Benchmark for beta-LiZnPO4·H2O

Volume. Experiment gives 10.40 Å³/atom (293 K, diffraction). Calculations give 10.3 Å³/atom with DFT (r2SCAN).